LaAg2In (Fm-3m): calculated and measured properties

Volume
- calculated, WC: 22.52 Å³/atom
- calculated, r2SCAN+rVV10: 22.91 Å³/atom
- calculated, OFR2: 22.61 Å³/atom
- calculated, DFT (PBEsol): 22.44 Å³/atom
- calculated, DFT (r2SCAN): 23.34 Å³/atom
- calculated, PET-MAD-S 1.6 (machine-learned potential): 23.33 Å³/atom
- calculated, PET-OMAD-S (machine-learned potential): 22.81 Å³/atom
- calculated, SCAN: 23.07 Å³/atom
- calculated, LDA+U: 21.69 Å³/atom
- calculated, MACE-MPA-0 (machine-learned potential): 24.02 Å³/atom
- calculated, vdW-DF-C09: 22.56 Å³/atom
- calculated, hybrid DFT (HSE06): 23.56 Å³/atom
- calculated, SevenNet-l3i5 (machine-learned potential): 23.95 Å³/atom
- calculated, DFT (PBE): 23.82 Å³/atom
- experiment: 22.90 Å³/atom (diffraction)

Lattice constant a
- calculated, DFT (PBEsol): 7.105 Å
- calculated, DFT (PBE): 7.25 Å
- calculated, DFT (r2SCAN): 7.2 Å
- experiment: 7.156 Å (diffraction)